First-principles data

tetragonal ordered Mo$_{0.5}$W$_{0.5}$PO$_5$ [P4mm]; PBE (remark: doubtful: the run may have ended in a false, metastable or unconverged electronic or spin state); magnetic moment 0.00 μB per atom
PbSb2O6-type SrSb2O6 [P-31m]; HSE06@PBE; calculated band gap 4.66 eV; vs lab value: band gap = 5.0 eV (powder, optical)
cubic Ni$_3$Fe [Fm$\bar{3}$m]; EAM (force field) (remark: doubtful: the cell and its end members may not have kept one structure); energy of mixing from Fe and Ni in the Im-3m structure 39.07 meV/atom
orthorhombic ordered Zn$_{0.5}$Hg$_{0.5}$S$_{0.5}$Se$_{0.5}$ [Pmm2], indium substituting for mercury (InHg), 1 out of 8; r²SCAN; substitution energy -0.31 eV
monoclinic MoSSe [Cm], two-dimensional crystal, 2L; HSE06@PBE (remark: doubtful); ionization energy 5.04 eV
rhombohedral AlVO$_3$ (0001) [R$\bar{3}$], 18.2 Å slab; PBEsol; magnetic moment 0.40 μB per atom
orthorhombic PbSe [Cmcm], two-dimensional crystal, 2L; GLLB-SC; calculated band gap 2.07 eV; vs lab value: bulk PbSe (Fm-3m): band gap = 0.28 eV (300 K, direct)
monoclinic ordered Na$_{0.5}$Li$_{0.5}$VO$_3$ [C2/c]; HSE06; calculated band gap 4.65 eV
monoclinic Ga$_9$In$_2$AlN$_{12}$ [Cm]; GFN1-xTB (tight binding); shear modulus (Hill average) 45.99 GPa; Young's modulus (Hill average) 118.7 GPa; highest zone-centre vibration of the computed cell 525.8 cm⁻¹; energy of mixing from InGa3N4 and AlGa3N4 in the Cm structure -13.98 meV/atom; Poisson's ratio (Hill average) 0.290; Vickers hardness (empirical estimate) 6.945 GPa
orthorhombic ordered Hf$_{0.5}$Zr$_{0.5}$O$_2$ (100) [Pmmn], 3.6 Å slab; rev-vdW-DF2; ionization energy 6.44 eV
tetragonal NiPdSi$_2$ (110) [P4mm], 9.1 Å slab; PBEsol; work function 4.83 eV
B3 ZnO (110), 9.7 Å slab; LDA; ionization energy 6.26 eV; vs lab value: ZnO (P63mc): ionisation energy = 7.4 eV